Computed values

| Crystal | Space group | System | Theory | Result | experiment |
|---|---|---|---|---|---|
| B2 YAl(110) | - | - | DFT (r2SCAN) | WF 3.38 eV | - |
| Mg3Se2S | P-3m1 | - | DFT (r2SCAN) | shear elastic modulus 49 GPa; elastic modulus (E) 120 GPa | - |
| lutetium(III) telluride (Lu2Te3) | Fddd | - | HSEsol | net magnetization 0.00 μB per atom | - |
| iron dititanate (FeTi2O5) | Cmcm | - | DFT (r2SCAN) | volume 11.4 A^3/atom | volume = 11.62 Å³/atom (diffraction) |
| V2RhC | P6_3/mmc | - | anisotropic Eliashberg theory in r²SCAN | anisotropic Migdal–Eliashberg critical temperature T_c calculated with r²SCAN 1.4 K | - |
| gold (Au) | - | - | DFT (r2SCAN) | density 18.65 g/cm3; E_compound − E_competing phases 2 meV/atom; atomization energy per atom 3.42 eV/atom; density of states at the Fermi energy 0.27 per eV per atom | density = 19.3 g/cm³ (fc cubic, 293 K), cohesive energy = 3.8 eV per atom (heat of sublimation) |
| Mg2Ag5Cd5 | C2/m | - | DFT (r2SCAN) | ρ_el-ph (T = 300 K, lowest-resistivity direction) 5.28 μΩ-cm | - |
| CaNi4Sb2 | I4/mcm | - | DFT (r2SCAN) | net magnetization 0.00 μB per atom | - |
| 10H-zinc sulfide(11-21) | P6_3mc | - | DFT (r2SCAN) | surface energy γ 0.62 J m⁻² | - |
| Nd2Zn15Ge2(10-10) | R-3m | - | DFT (r2SCAN) | WF 4.24 eV | - |
| Nd2ZnSi3 | Imm2 | - | DFT (r2SCAN) | width of the photon-energy range with indefinite permittivity 0.00 eV; chroma C* 3; L* value 77; colour coordinate a* -2; colour coordinate b* 3; plasma energy (minimum over polarisation directions) 2.56 eV | - |
| Hf2NbIn | Cmcm | spin-orbit: if heavy | derived from Eliashberg theory (on r²SCAN's linear response, with PBEsol's spin-orbit correction) | pair-breaking current density in the absence of defects 9.92 MA/cm² | - |
| RbCrSnS4 | Pm | - | r²SCAN+rVV10 | shear elastic modulus 22 GPa; elastic modulus (E) 57 GPa | - |
| Hg2PO3F | Ibam | - | hybrid DFT (HSE06) | calculated energy gap 2.74 eV | - |
| Cu8Ge | I4/mmm | - | first-order quasi-harmonic phonons in HSE06 (with r²SCAN's k-mesh correction) | fraction of the positive contribution to thermal expansion canceled by modes with negative Grüneisen parameters at 300 K (HSE06) 0.00 % | - |
| HfTi4Bi4(310) | I4/m | - | DFT (r2SCAN) | surface energy γ 0.61 J m⁻² | - |